- Ta5Co in P4/mmm: HSE06 cell volume per atom 16.7 Å³/atom
- Sc3AlN4 in Pm-3m, +3% biaxial strain in the (001) plane: r²SCAN cell volume per atom 11.3 Å³/atom
- W7Ru in C2/m: GFN1-xTB (tight binding) cell volume per atom 16.9 Å³/atom
- Zr2CoNi in P2_1/m, at 4 GPa: PBEsol cell volume per atom 15.5 Å³/atom
- TiRu2IrAl2 in Cmmm: HSE06 cell volume per atom 13.6 Å³/atom
- wurtzite BeO: PET-OMat-S+D3(BJ) (machine-learned potential) cell volume per atom 6.9 Å³/atom [experiment: volume 6.90 Å³/atom (diffraction)]
- MgLaScPt2 in F222: PBEsol cell volume per atom 21.4 Å³/atom
- Hf2PdSi2 in Immm, at 4.5 GPa: r²SCAN-L cell volume per atom 16.1 Å³/atom
- TiCo2Si in Fm-3m: PBEsol cell volume per atom 11.5 Å³/atom
- Lu5YO9 in P31m: SevenNet-0 (machine-learned potential) cell volume per atom 12.9 Å³/atom
- CaInVF6 in P312: SevenNet-l3i5 (machine-learned potential) cell volume per atom 19.0 Å³/atom
- Pd6Te3Se in R3: PBEsol cell volume per atom 20.2 Å³/atom
- Hf2AlSi2 in Immm: PBEsol cell volume per atom 16.4 Å³/atom
- KH2I in Pmmn: HSE06+D3 cell volume per atom 29.1 Å³/atom
- Mo3S3Se2Te in P3m1: r²SCAN+rVV10 cell volume per atom 20.0 Å³/atom
- ZrHf2S2Se4 in P3m1: HSE06+D3(BJ) cell volume per atom 22.9 Å³/atom
- NaLaYAg in P4mm: optPBE-vdW cell volume per atom 29.9 Å³/atom
- Sb2SnSe5 in P1, -2.4% biaxial strain in the (001) plane: SevenNet-l3i5+D3(BJ) (machine-learned potential) cell volume per atom 30.3 Å³/atom
- Hf2SnS6 in P-3m1, at 1 GPa: LDA cell volume per atom 20.6 Å³/atom
- Ni6Au3Zn2Cu in C2/m: HSE06 (remark: doubtful: the cell isn't fully relaxed) cell volume per atom 13.7 Å³/atom
- CdMg2SSe2 in Imm2: WC cell volume per atom 25.8 Å³/atom
- Mo6B3C in Amm2, -1.5% biaxial strain in the (001) plane: PBEsol cell volume per atom 11.0 Å³/atom
- CsKPbF6 in P3m1, -2% biaxial strain in the (0001) plane: PBEsol+D3 cell volume per atom 17.4 Å³/atom
- Cs2TiBr5I in I4mm, +1% biaxial strain in the (110) plane: HSE06 cell volume per atom 38.7 Å³/atom